Computed values

| Crystal | Symmetry | Case | Theory | Remark | Calculated band gap [eV] | experiment |
|---|---|---|---|---|---|---|
| InAl2B2N5 | No. 44 | - | DSH | - | 4.1 | - |
| BaRhO6I | No. 149 | strained +6.75% in shear between [11-20] and [0001] | HISS+SOC | - | 4.3 | - |
| paraelectric barium aluminate | - | +1.5% [1-100] uniaxial strain, lateral dimensions fixed | r²SCAN | - | 4.5 | unstrained BaAl2O4 (P63): band gap 5.8 eV (approximate) |
| Ca2Pb3O8 | No. 12 | - | HISS+SOC | - | 3.2 | - |
| Ge3Sn3C2 | No. 160 | - | r²SCAN | - | 0.0 | - |
| TaIrGe | P-6m2 | - | rSCAN | - | 0.0 | TaIrGe (cubic half-Heusler (LiAlSi-type), F-43m): band gap 1.64 eV (ceramic, 300 K, UV-vis diffuse reflectance) |
| ScHfN | No. 156 | - | r²SCAN | - | 0.0 | - |
| Ti2MoS5Se | No. 8 | - | HSE06+D3(BJ) | - | 0.0 | - |
| Cs3AsS3 | No. 160 | - | HSE | - | 3.2 | - |
| BaHgZn2Ga | Imm2 | at 2 GPa | HSE | - | 0.0 | - |
| Ge5Si | No. 164 | - | r2SCANh | - | 0.7 | - |
| Co4Ni | No. 71 | - | HSE | doubtful: the cell isn't fully relaxed | 0.0 | - |
| BeCdHgS3 | No. 8 | - | TASK | - | 2.1 | - |
| AgAlSeS | No. 24 | - | DD-r2SCANH | - | 3.0 | - |
| Cu2Br3Cl | No. 6 | - | PBEsol+DMFT | doubtful: the run may have ended in a false, metastable or unconverged electronic or spin state | 0.0 | - |
| mercuric bromide | No. 156 | - | vdW-DF3-opt1 | - | 1.4 | HgBr2 (Cmc21): band gap 3.3 eV |
| CaMnCr4Se8 | No. 216 | - | mBEEF | - | 1.0 | - |
| Sn3Si7 | No. 119 | (001) plane strained biaxially by -1.5% | HSE12s | - | 0.0 | - |
| Cd3HgZn2Te5Se | No. 8 | - | HSE | - | 1.2 | - |
| NaHf2N3 | P-3m1 | -0.5% biaxial strain in the (0001) plane | TASK | - | 2.9 | - |
| ZrMo2N3 | P4/nmm | - | WC | - | 0.0 | - |
| Cu3In2Te2 | R-3m | - | DFT-LDA | - | 0.0 | - |
| GdSnAl3 | No. 107 | - | HSE03 | - | 0.0 | - |
| 2H delafossite copper aluminum oxide | - | (11-20) plane strained biaxially by +2% | r²SCAN | - | 2.0 | - |